Simulation summary

- Cl6 K1 V1 (R-3): PBEsol (remark: without LO-TO splitting) highest-frequency Γ mode without LO–TO splitting 344 1/cm
- O4 Rb4 Ru1 (C2/m): HSE06 (remark: without LO-TO splitting) highest-frequency Γ mode without LO–TO splitting 717 1/cm
- Sr2ThLi2Se5 (C2/m), on the lattice of Sr2ThLi2S5: PBEsol (remark: without LO-TO splitting) highest-frequency Γ mode without LO–TO splitting 478 1/cm
- Ge1 O6 Te1 Zn1 (P312): PBEsol (remark: without LO-TO splitting) highest-frequency Γ mode without LO–TO splitting 678 1/cm
- rock-salt indium mononitride, uniaxially strained by +3% along [110], zero transverse strain: SevenNet-l3i5 (machine-learned potential) (remark: without LO-TO splitting) highest-frequency Γ mode without LO–TO splitting 276 1/cm; vs lab value: InN (F-43m): highest zone-centre phonon = 457 cm⁻¹ (film, Raman scattering)
- Ir1 Si1 Y2 (Amm2), -1% [001] uniaxial strain: PET-OMat-S (machine-learned potential) (remark: without LO-TO splitting) highest-frequency Γ mode without LO–TO splitting 313 1/cm
- Au2 Cu2 Sb1 Sn1 (R3m): PET-OMAD-S (machine-learned potential) (remark: without LO-TO splitting) highest-frequency Γ mode without LO–TO splitting 186 1/cm
- S2 Te2 Ti1 W1 (P-6m2), -2% [11-20] uniaxial strain: r2SCAN+rVV10 (remark: without LO-TO splitting) highest-frequency Γ mode without LO–TO splitting 375 1/cm
- Co2 Ge1 Zn2 (P-3m1), -0.8% [11-20] uniaxial strain: MACE-MPA-0 (machine-learned potential) (remark: without LO-TO splitting) highest-frequency Γ mode without LO–TO splitting 266 1/cm
- Al1 B1 Ga3 P5 (R3m), -1.5% [11-20] uniaxial strain: PBEsol (remark: without LO-TO splitting) highest-frequency Γ mode without LO–TO splitting 703 1/cm
- vulcanite cupric telluride (Pmmn), +4.5% biaxial strain parallel to (001): optB88-vdW (remark: without LO-TO splitting) highest-frequency Γ mode without LO–TO splitting 181 1/cm
- ordered Cd₀.₆Hg₀.₄S₀.₈Te₀.₂ (Imm2), at a pressure of 1 GPa: PET-MAD-S 1.6 (machine-learned potential) (remark: without LO-TO splitting) highest-frequency Γ mode without LO–TO splitting 273 1/cm
- Br6 K2 P1 Tl1 (R-3): r2SCAN (remark: without LO-TO splitting) highest-frequency Γ mode without LO–TO splitting 226 1/cm
- Hf1 O4 Sn1 (C2/c), -0.75% biaxial strain parallel to (100): r2SCAN (remark: without LO-TO splitting) highest-frequency Γ mode without LO–TO splitting 754 1/cm
- tricalcium dinitride (Ca₃N₂) (P6₃/mmc): PBEsol (remark: without LO-TO splitting) highest-frequency Γ mode without LO–TO splitting 504 1/cm
- Cu2 Nb3 (I4/mmm): PBEsol (remark: without LO-TO splitting) highest-frequency Γ mode without LO–TO splitting 254 1/cm
- ordered Ge₀.₆Si₀.₄ (R-3m), +1.5% biaxial strain parallel to (0001): r2SCAN (remark: without LO-TO splitting) highest-frequency Γ mode without LO–TO splitting 464 1/cm
- LiCuGa2Se2S2 (C2): PET-OMat-S+D3(BJ) (machine-learned potential) (remark: without LO-TO splitting) highest-frequency Γ mode without LO–TO splitting 434 1/cm
- BaAgI5Br (P1): PET-OMAD-S (machine-learned potential) (remark: without LO-TO splitting) highest-frequency Γ mode without LO–TO splitting 167 1/cm
- K1 Sc1 Te2 (R-3m): SevenNet-0+D3(BJ) (machine-learned potential) (remark: without LO-TO splitting) highest-frequency Γ mode without LO–TO splitting 203 1/cm
- Au1 Cu2 Pd1 (R3m): EAM (force field) (remark: without LO-TO splitting) highest-frequency Γ mode without LO–TO splitting 228 1/cm
- YSc2AlN4 (Pmmm): r2SCAN (remark: without LO-TO splitting) highest-frequency Γ mode without LO–TO splitting 656 1/cm
- Na3PS4 (Pmn21), on the lattice of Ag3PS4: PBEsol (remark: without LO-TO splitting) highest-frequency Γ mode without LO–TO splitting 582 1/cm; vs lab value: unstrained Na3PS4 (P-421c): highest zone-centre phonon = 570 cm⁻¹ (powder, 100 K, Raman)
- Br6 Ge1 K2 Pb1 (R3), at a pressure of 3 GPa: LDA (remark: doubtful: it relaxed to a cell whose proportions differ from the given one's by over 8%; without LO-TO splitting) highest-frequency Γ mode without LO–TO splitting 186 1/cm
- FeB-type hafnium monosilicide, shear strain of +2.25% between the [010] and [100] directions: r2SCAN (remark: without LO-TO splitting) highest-frequency Γ mode without LO–TO splitting 412 1/cm
- B3GaN4 (P3m1): MACE-MPA-0 (machine-learned potential) (remark: without LO-TO splitting) highest-frequency Γ mode without LO–TO splitting 1157 1/cm
- AlZn3 (R-3m), +1.5% biaxial strain in the (0001) plane: HSE06 (remark: doubtful: differences from other cells or methods may come from unequal k-meshes, smearings or other settings; without LO-TO splitting) highest-frequency Γ mode without LO–TO splitting 280 1/cm
- stannite-type Cu₂HgSnS₄: r2SCAN (remark: without LO-TO splitting) highest-frequency Γ mode without LO–TO splitting 343 1/cm
- ordered Ga₀.₅Al₀.₅N (P-4m2), at a pressure of 7.5 GPa: PBEsol (remark: without LO-TO splitting) highest-frequency Γ mode without LO–TO splitting 798 1/cm
- Ba2TlSbO6 (I4/m), at 12 GPa: HSE06 (remark: without LO-TO splitting) highest-frequency Γ mode without LO–TO splitting 813 1/cm
- Ta2CuAs4 (P-4m2): MACE-MPA-0 (machine-learned potential) (remark: without LO-TO splitting) highest-frequency Γ mode without LO–TO splitting 242 1/cm
- Ag1 Cd1 Cu1 Si1 Te4 (I-4), +2% biaxial (110) strain at constant perpendicular cell length: SevenNet-l3i5 (machine-learned potential) (remark: without LO-TO splitting) highest-frequency Γ mode without LO–TO splitting 309 1/cm